DFT results

## As (C2/m)
r²SCAN+D3(BJ) results
crystallographic density Dx: 5.729 g/cc
mean nearest-neighbour (NN) spacing: 2.512 Å
unit-cell edge length a: 6.491 Å
lattice constant b: 3.755 Å
unit cell dimension c: 4.168 Å
conventional unit cell angle β: 121.2 degrees
experiment: As (grey, R-3m): density = 5.73 g/cm³ (293 K)

## CsHgAlF6 (P312)
hybrid DFT (HSE06) results
formation energy: -2.84 eV/atom

## orthorhombic Mg2MoO5 (Cmcm, #63), at 15 GPa
vdW-DF results
computed Eg^dir: 2.071 eV

## trigonal TePCl (P3m1, #156)
r²SCAN+D3(BJ) results
computed Eg^dir: 1.150 eV

## rhombohedral BaCaPBr (R-3m, #166)
hybrid DFT (HSE06) results
remark: doubtful: it includes the strain energy of another functional's geometry
formation energy: -1.69 eV/atom

## triclinic Ge8H26Al2N4 (P-1, #2)
r²SCAN+rVV10 results
average volume per atom: 12.3 Å3/atom

## Cr3Fe2Ni2 (Imm2), at 15 GPa
DFT (r2SCAN) results
remark: doubtful
net spin moment: 0.56 μ_B/atom

## trigonal SrAg2Te2 (P-3m1, #164)
DFT (r2SCAN) results
remark: doubtful: the cell is unstable against strain in DFT
c11: 66.58 GPa
c12: 33.65 GPa
c13: 30.83 GPa
c33: 66.03 GPa
c44: -8.28 GPa

## tetragonal Cs2MnF5 (P4/mmm, #123), +1% biaxial strain in the (001) plane
B1WC results
remark: not the ground state
net spin moment: 0.50 μ_B/atom

## TaCoIr (Cmmm)
DFT (PBEsol) results
average volume per atom: 13.7 Å3/atom

## orthorhombic SrCu2O3 (Cmmm, #65), -1.5% uniaxial strain along [001]
MACE-MPA-0 (machine-learned potential) results
energy relative to the unstrained structure: 0.910 meV atom⁻¹
uniaxial stress (tension positive): -1.429 GPa

## orthorhombic Ca2RuPdZn (Imm2, #44)
optPBE-vdW results
remark: doubtful: it includes the strain energy of another functional's geometry
formation energy: -0.35 eV/atom

## rhombohedral Cs4CdAs2 (R-3m, #166)
DFT (PBEsol) results
minimum optical phonon frequency ω_min at the Γ point (imaginary modes negative): 25.81 1/cm

## tetragonal SrPbBi2 (P4/mmm, #123)
TM results
average volume per atom: 31.0 Å3/atom

## tetragonal BeHg3Te4 (P-4m2, #115)
AM05 results
computed bandgap energy: 0.00 eV

## MgAlGaHfO6 (R3)
RPA@r²SCAN results
formation energy: -3.06 eV/atom

## SrCF (C2/m), -3% biaxial strain in the (001) plane
HSEsol results
computed bandgap energy: 5.05 eV

## tetragonal MgTa2O6 (P4_2/mnm, #136), -3% uniaxial strain along [110]
DFT (r2SCAN) results
reciprocal of the direction-averaged inverse hole effective mass: 1.828 mₑ
energy relative to the unstrained structure: 12.71 meV atom⁻¹
uniaxial stress (tension positive): -12.14 GPa

## orthorhombic UBi2 (Pnma, #62)
v2-sregTM results
net spin moment: 0.77 μ_B/atom

## Ga2Al10AsP7Sb4 (Cm)
DFT (PBEsol) results
formation energy: -0.30 eV/atom

## orthorhombic Ni8Bi2P (Immm, #71)
DFT (r2SCAN) results
density of states within about 0.4 eV of the Fermi energy: 0.819 states/eV per atom

## orthorhombic Mn2IrCo2PdGa2 (Fmm2, #42)
MACE-MPA-0 (machine-learned potential) results
bulk modulus B0: 182 GPa

## triclinic C2H5AsO2 (P1, #1), at 4 GPa
PBEsol+D3(BJ)-ATM+SOC results
average volume per atom: 8.7 Å3/atom

## SrCa4Mg (P4/mmm)
DFT (r2SCAN) results
formation energy: -0.01 eV/atom

## Zr6MoWN12 (Cm), +1.5% uniaxial strain along [010], other dimensions held
DFT (PBEsol) results
remark: doubtful
reciprocal of the direction-averaged inverse hole effective mass: 1.541 mₑ

## rhombohedral LiIr2AgO6 (R3, #146), +1% uniaxial strain along [11-20]
BEEF-vdW results
density of states within about 0.2 eV of the Fermi energy: 0.659 states/eV per atom

## 6H-Ba3SrTa2O9, at 9 GPa
DFT (PBEsol) results
computed Eg^dir: 4.078 eV

## AgCuHgSnTe4 (I-4), -1.5% uniaxial strain along [100]
BEEF-vdW results
energy relative to the unstrained structure: 0.572 meV atom⁻¹
uniaxial stress (tension positive): -0.337 GPa

## tetragonal Mo2B, +3% biaxial strain in the (100) plane
DFT (LDA) results
computed bandgap energy: 0.00 eV
experiment: unstrained Mo2B (I4/mcm): band gap = 0 eV (a metal, no gap)

## WNiAl (Cmmm)
SevenNet-l3i5 (machine-learned potential) results
remark: doubtful: it relaxed to a cell whose proportions differ from the given one's by over 8%
formation energy: -0.16 eV/atom

## HfMn3Ga8 (P3m1), at 6 GPa
DFT (r2SCAN) results
remark: doubtful: two programs disagree under PBEsol
unit-cell edge length a: 5.099 Å
maximum first-shell Mn–neighbour separation r_max: 3.157 Å

## monoclinic C2H6Zn (P2_1/c, #14)
r²SCAN+rVV10 results
average volume per atom: 9.2 Å3/atom